{"compound": "In2GaSbAs2", "space_group": "Imm2", "method": "DFT (PBE)", "density [g/cm³]": 5.324, "mean distance to the nearest neighbour [Å]": 2.592, "lattice constant a [Å]": 4.383, "lattice constant b [Å]": 13.08, "lattice constant c [Å]": 6.214, "mean distance from the Sb site to its 4 nearest neighbours [Å]": 2.772}
{"compound": "Be₅Zn", "space_group": "#191", "method": "DFT (PBE)", "remark": "without LO-TO splitting", "highest zone-center phonon [cm-1]": 845}
{"compound": "Fe2CS", "space_group": "Pmc21", "method": "DFT (PBEsol)", "density [g/cm³]": 6.669, "mean distance to the nearest neighbour [Å]": 1.967, "lattice constant a [Å]": 2.806, "lattice constant b [Å]": 5.598, "lattice constant c [Å]": 4.937, "mean distance from the S site to its 6 nearest neighbours [Å]": 2.221}
{"compound": "tetragonal Be₁₂Ti", "method": "MS2", "remark": "doubtful: it includes the strain energy of another functional's geometry", "formation energy [eV/atom]": -0.13}
{"compound": "YNiCu", "space_group": "#74", "method": "DFT (PBE)", "formation energy [eV/atom]": -0.29}
{"compound": "Hg₂BiBr", "space_group": "#166", "system": "at 6 GPa", "method": "DFT (PBE)", "remark": "doubtful", "lattice constant c [Å]": 22.26}
{"compound": "Mo", "method": "DFT-LDA", "volume [Å³/atom]": 15.1, "experiment": "volume = 15.58 Å³/atom (diffraction)"}
{"compound": "Ba₂RuNbO₆", "space_group": "#123", "system": "at 7.5 GPa", "method": "r2SCAN meta-GGA", "lattice constant a [Å]": 4.022, "lattice constant c [Å]": 7.962, "density [g/cm³]": 7.280, "mean distance to the nearest neighbour [Å]": 2.137, "mean distance from the Ru site to its 6 nearest neighbours [Å]": 2.019}
{"compound": "Mg2Ti3O8", "space_group": "P63mc", "method": "DFT (PBEsol)", "lattice constant a [Å]": 5.903, "lattice constant c [Å]": 9.355, "density [g/cm³]": 3.767, "mean distance to the nearest neighbour [Å]": 1.946, "shortest distance from Mg to its first shell of neighbours [Å]": 1.957, "longest distance from Mg to its first shell of neighbours [Å]": 2.107}
{"compound": "HfMoN₂", "space_group": "#123", "method": "r2SCAN meta-GGA", "density [g/cm³]": 11.58, "mean distance to the nearest neighbour [Å]": 2.205, "lattice constant a [Å]": 3.119, "lattice constant c [Å]": 4.458, "mean distance from the Mo site to its 6 nearest neighbours [Å]": 2.213}
{"compound": "greenockite (CdS)", "system": "(0001) biaxial strain, ε = -1.2%", "method": "Stillinger-Weber (force field)", "energy relative to the unstrained cell [meV/atom]": 3.152, "mean in-plane stress, positive in tension [GPa]": -1.724}
{"compound": "CdZnSeTe", "space_group": "#160", "method": "SevenNet-0 (machine-learned potential)", "lowest optical phonon at the zone centre (negative if imaginary) [cm⁻¹]": 40.03}
{"compound": "GaB2P3", "space_group": "P3m1", "method": "MACE-MPA-0 (machine-learned potential)", "volume [Å³/atom]": 14.2}
{"compound": "Pb₃ZrTi₂O₉", "space_group": "#6", "system": "uniaxial strain ∥ [010]: -1%", "method": "DFT (PBE)", "remark": "doubtful", "hole mass (harmonic mean over directions) [m_e]": 0.522}
{"compound": "BiSbSeTe₂", "system": "isolated sheet", "method": "DFT (PBE)", "lattice constant a [Å]": 4.286, "lattice constant b [Å]": 7.440, "mean distance to the nearest neighbour [Å]": 2.994, "height between the outermost atoms [Å]": 7.204}
{"compound": "hexagonal ReB₂", "space_group": "#194", "system": "uniaxial strain ∥ [11̄00]: +2%", "method": "r2SCAN meta-GGA", "volume [Å³/atom]": 9.2, "experiment": "unstrained ReB2 (P63/mmc): volume = 9.08 Å³/atom (diffraction)"}
{"compound": "Ir₂GeSi₂", "space_group": "#139", "method": "DFT-LDA", "density of states within about 0.2 eV of the Fermi level [states/eV per atom]": 0.374}
{"compound": "ZnSnO3", "space_group": "R3m", "method": "r2SCAN+D3(BJ)", "calculated smallest direct gap [eV]": 0.427, "experiment": "ZnSnO3 (R-3): optical gap = 3.7 eV (at an unstated temperature, by optical absorption)"}
{"compound": "KBiSn₂O₆", "space_group": "#38", "method": "HSE06@PBE", "calculated smallest direct gap [eV]": 3.383}
{"compound": "CuCNS", "space_group": "P63mc", "method": "DFT (PBE)", "remark": "without LO-TO splitting", "highest zone-center phonon [cm-1]": 2151, "experiment": "CuCNS (3-layer polytype, R3m): highest zone-centre phonon = 2173 cm⁻¹ (powder, Raman)"}
{"compound": "zinc-blende AlP", "space_group": "F-43m", "system": "+3% uniaxial strain along [001], other dimensions held", "method": "GW (G0W0@PBE)", "calculated smallest direct gap [eV]": 3.824, "experiment": "unstrained AlP (cubic, F-43m): smallest direct gap = 3.6 eV (4.2 K, at Γ point)"}
{"compound": "Ga", "space_group": "#64", "method": "revPBE", "calculated band gap [eV]": 0.00, "experiment": "band gap = 0 eV (a metal, no gap)"}
{"compound": "Cr2SeTe", "space_group": "P4mm", "system": "+0.8% uniaxial strain along [100]", "method": "DFT (PBEsol)", "density of states within about 0.2 eV of the Fermi level [states/eV per atom]": 0.751, "mean Fermi velocity [10⁵ m/s]": 2.303, "spin polarisation near the Fermi level [%]": 62.60, "largest spin moment on one atom [μB]": 0.391}
{"compound": "Zr₂Si₃C₂Ge₃", "space_group": "#160", "method": "r2SCAN meta-GGA", "lattice constant a [Å]": 3.409, "lattice constant c [Å]": 53.34, "density [g/cm³]": 4.719, "mean distance to the nearest neighbour [Å]": 2.182}
{"compound": "rock-salt AgBr", "space_group": "Fm-3m", "system": "+1% biaxial strain in the (111) plane, other dimensions held", "method": "r2SCAN meta-GGA", "lowest optical phonon at the zone centre (negative if imaginary) [cm⁻¹]": 74.71}
{"compound": "TiNbO₄", "space_group": "#119", "system": "(001) biaxial strain, ε = -1.2%", "method": "DFT (PBEsol)", "magnetic moment [μB/atom]": 0.10}
{"compound": "LaPd2Ge2", "space_group": "I4/mmm", "system": "-4.5% uniaxial strain along [001]", "method": "r2SCAN meta-GGA", "lattice constant a [Å]": 4.466, "lattice constant c [Å]": 9.673, "density [g/cm³]": 8.555, "mean distance to the nearest neighbour [Å]": 2.652, "shortest distance from La to its first shell of neighbours [Å]": 3.292, "longest distance from La to its first shell of neighbours [Å]": 3.388, "experiment": "unstrained LaPd2Ge2 (CeAl2Ga2 type, I4/mmm): a = 4.338, c = 10.063 Å"}
{"compound": "WMoO6", "space_group": "P4/mmm", "method": "CHGNet 0.3.0 (machine-learned potential)", "lowest optical phonon at the zone centre (negative if imaginary) [cm⁻¹]": -196.1}
{"compound": "WMo3Te8", "space_group": "Pmm2", "system": "+1.6% biaxial strain in the (010) plane", "method": "r2SCAN+rVV10", "remark": "doubtful", "electron effective mass [m_e]": 0.55}
{"compound": "Ba₂ZrS₄", "space_group": "#139", "system": "(001) biaxial strain, ε = +1%", "method": "PET-OMAD-S (machine-learned potential)", "volume [Å³/atom]": 27.5}
{"compound": "Ba2YNbO6", "space_group": "Fm-3m", "system": "-4.5% uniaxial strain along [111]", "method": "MACE-MPA-0 (machine-learned potential)", "volume [Å³/atom]": 15.4, "experiment": "unstrained Ba2YNbO6 (Fm-3m): volume = 14.99 Å³/atom (diffraction)"}
{"compound": "MgCdZn₂O₄", "space_group": "#38", "system": "(001) biaxial strain, ε = -1.2%", "method": "DFT (PBE)", "volume [Å³/atom]": 13.9}